compound & space group & case & theory & calculated minimum direct band gap [eV] & measured \\
\hline
SiO$_2$ & P6$_2$22 & -1.5% uniaxial strain along [1-100] & DFT (PBE) & 5.827 & unstrained SiO2 (P42/mnm): optical gap 8.75 eV (single crystal, 290 K, optical absorption threshold) \\
K$_3$SbTe$_4$ & R3c & -2.4% uniaxial strain along [11-20], other dimensions held & PW91 & 0.303 & - \\